DFT results

BaAl₄ in No. 139, (1 0 0)-oriented surface, slab thickness = 11.4 Å; PBE; surface energy: 0.77 J m-2
ordered PdGe₀.₅Si₀.₅ in No. 31, (1 0 0)-oriented surface, slab thickness = 6.9 Å; PBE; mean density of states in a window of roughly ±0.2 eV centred on E_F: 0.376 states/eV per atom
CsCdBr₃ in No. 194, (10-10)-oriented surface, slab thickness = 13.2 Å; SevenNet-l3i5+D3(BJ) (machine-learned potential); surface energy: 0.14 J m-2
MnP-type CrP in No. 62, (0 1 0)-oriented surface, slab thickness = 6.0 Å; r2SCAN (remark: doubtful); work function: 4.56 eV
ZrTi₅N₆ in No. 12, (1 0 0)-oriented surface, slab thickness = 12.8 Å; PBEsol; work function: 3.05 eV
Co₄Pd in No. 71; MACE-MPA-0 (machine-learned potential); lowest optical phonon frequency at Γ (imaginary shown as negative): 110.8 cm^-1
B₂NP in No. 160, (11-20)-oriented surface, slab thickness = 8.6 Å; HSE06@PBE; calculated E_g^dir: 1.986 eV
TiTaNi₂Al₄ in No. 25; SevenNet-l3i5 (machine-learned potential); cell volume per atom: 14.3 Å3/atom
GaBAl₂As₂Sb₂ in No. 8; r2SCAN; electron band mass: 0.08 m_e
InAl₃As₃Sb in No. 8; PBEsol; bulk modulus: 62 GPa
NiAs-type PdSb, Cd incorporated on the Sb sublattice, 1 in every 16 substituted; PBE (remark: doubtful: it includes the strain energy of another functional's geometry); substitution energy: -0.03 eV
Ti₃Ta₂Nb₃C₄ in No. 156, Cl incorporated on the C sublattice (site 1 of 4), 25% Cl doping; LDA+SOC (remark: doubtful: the average over energy may be far from the value at the Fermi level itself, and can even change the other way); mean density of states in a window of roughly ±0.4 eV centred on E_F: 0.769 states/eV per atom
fcc Co, (1 1 0)-oriented surface, slab thickness = 6.1 Å; PBEsol; surface energy: 2.88 J m-2; vs expt.: Co (Fm-3m): mean surface energy 2.282 J/m² (high temperature, near melting point)
NaSbTe₂ in No. 166, (11-20)-oriented surface, slab thickness = 10.9 Å; PBE+D3(BJ); ionization energy: 4.51 eV
Sn₂Ge₂P₂IBr, two-dimensional crystal; PBEsol (remark: doubtful); ionization energy: 5.25 eV
rhombohedral Bi2Se3 in R-3m; r²SCAN+D3(BJ); unit cell dimension a: 4.143 angstrom; c-axis length: 29.25 angstrom; D_calc: 7.501 g cm⁻³; average nearest-neighbor distance: 2.897 angstrom; mean spacing of neighbouring layers: 9.752 angstrom; vs expt.: a = 4.14, c = 28.701 Å (rhombohedral, 300 K, hexagonal setting, powder XRD), density 7.51 g/cm³ (298 K)